Calculated properties

r²SCAN+D3(BJ) run on NaCl-type SrSe, -2.4% (001) biaxial strain finished: strain energy = 16.23 meV per atom, average in-plane stress (σ_xx + σ_yy)/2 (tensile > 0) = -3.475 GPa
DFT-HSE06 run on Sc2MnRu2Sn in C2/m finished: magnetic moment per atom = 0.5 μB/atom
DFT-PBEsol run on V2GaC MAX phase finished: calculated band gap = 0.0 eV
DFT-r2SCAN run on NbCo4Ag intermetallic in No. 216 finished: magnetic moment per atom = 1.0 μB/atom
DFT-PBEsol run on ZnSeF in No. 5, +1.6% (001) biaxial strain (remark: without LO-TO splitting) finished: ω_max(Γ) = 495 cm⁻¹
DFT (LDA) run on AlB2-type HfB2 in No. 191 finished: average volume per atom = 10 Å³/atom [expt.: volume 9.90 Å³/atom (diffraction)]
DFT-r2SCAN run on GaSiP in R3m finished: average volume per atom = 20 Å³/atom
HISS run on Cd3In3P3Se2S in Cm finished: calculated band gap = 1.9 eV
LAK run on Sr4In6O12Te in No. 217 finished: calculated smallest direct gap = 1.518 eV
vdW-DF3-opt1 run on SrB2SiS6 in No. 1 (remark: doubtful) finished: effective mass of electrons = 0.43 m_e
BEEF-vdW run on Co2NiIn3 intermetallic in No. 12 finished: average DOS within approximately ±0.2 eV of the Fermi level = 0.734 states/eV per atom
DFT-r2SCAN run on LiCa2NSe in No. 123 finished: formation enthalpy = -1.4 eV/atom
PET-OMat-S (machine-learned potential) run on AgIr2CuAl4 intermetallic in No. 99 finished: lowest ω_opt(Γ) (< 0 if imaginary) = 44.46 cm⁻¹
rVV10+SOC run on CsRbLi4As2 (cesium rubidium lithium arsenide) in No. 25 (remark: doubtful) finished: harmonic average of the effective mass of holes over crystal directions = 0.358 m_e
DFT (LDA) run on Al4NAs2P in No. 156 finished: average volume per atom = 18 Å³/atom
OFR2 run on Zr5MoC2N4 in No. 187 finished: average DOS within approximately ±0.4 eV of the Fermi level = 0.360 states/eV per atom
DFT-PBEsol run on Pt2Cu3Ag3 intermetallic in No. 69 finished: formation enthalpy = 0.0 eV/atom
DFT-PBEsol run on WNbGeSi3 in No. 8 (remark: without LO-TO splitting) finished: ω_max(Γ) = 385 cm⁻¹
DFT-HSE06 run on Ni4Sn5Ge3 (nickel tin germanide) in No. 215 finished: highest zone-center phonon frequency of the computed cell = 218.3 cm⁻¹, alloy formation enthalpy from the Fm-3m parent compounds NiSn2 and NiGe2 = 38.18 meV per atom
DFT-r2SCAN run on Cs3TaS2Se2 in No. 42, -1% (001) biaxial strain finished: strain energy = 0.937 meV per atom, average in-plane stress (σ_xx + σ_yy)/2 (tensile > 0) = -0.386 GPa
r²SCAN+rVV10 run on Nb2PdSi2 (niobium palladium silicide) in No. 71, uniaxial [100] strain of -1.5% finished: average DOS within approximately ±0.2 eV of the Fermi level = 0.309 states/eV per atom, strain energy = 2.561 meV per atom, uniaxial stress (+ tensile, − compressive) = -3.570 GPa
DFT-r2SCAN run on B2PSb in No. 160, +4.5% (0001) biaxial strain finished: unit cell dimension a = 3.625 angstrom, cell length c = 16.91 angstrom, mass density = 4.512 g cm⁻³, mean nearest-neighbor separation = 2.075 angstrom, shortest center-to-vertex distance in the P coordination polyhedron = 1.940 angstrom, distance from phosphorus to the furthest atom in its first coordination sphere = 2.179 angstrom
PET-OMat-S (machine-learned potential) run on LaIrPt in P-6m2 finished: average volume per atom = 23 Å³/atom
PET-OMAD-S (machine-learned potential) run on BaAg2Pb2 intermetallic in No. 139 finished: formation enthalpy = -0.3 eV/atom
r²SCAN+rVV10 run on Bi2ScAlO6 (bismuth scandium aluminum oxide) in No. 148 finished: average volume per atom = 12 Å³/atom
SevenNet-0 (machine-learned potential) run on WVGe2Si2 in No. 8 finished: lowest ω_opt(Γ) (< 0 if imaginary) = 93.54 cm⁻¹
DFT-PBEsol run on Ga3SbNAs3 in No. 38 finished: lowest ω_opt(Γ) (< 0 if imaginary) = 37.11 cm⁻¹
DFT (LDA) run on alpha-Ta2C in P-3m1 (remark: doubtful) finished: mean Fermi velocity ⟨v_F⟩ = 3.948 10⁵ m/s
DFT-HSE06 run on Co4Ge (cobalt germanide) in No. 87 finished: average volume per atom = 12 Å³/atom
DFT-r2SCAN run on In4BiSb3 (indium bismuth antimonide) in No. 107, under an applied pressure of 0.5 GPa (remark: without LO-TO splitting) finished: ω_max(Γ) = 156 cm⁻¹
MACE-MPA-0 (machine-learned potential) run on WMoPtAl9 intermetallic in No. 149 finished: average volume per atom = 15 Å³/atom
MACE-MPA-0 (machine-learned potential) run on Ti3RhMnCo intermetallic in No. 139 finished: G_VRH = 64.72 GPa, VRH-averaged elastic modulus E = 172.1 GPa, highest zone-center phonon frequency of the computed cell = 297.3 cm⁻¹, alloy formation enthalpy from the P4/mmm parent compounds Ti3RhCo2 and Ti3RhMn2 = -22.97 meV per atom, Poisson's ratio from the Hill-averaged bulk and shear moduli = 0.330, aggregate compressional wave velocity V_P = 5.914 km/s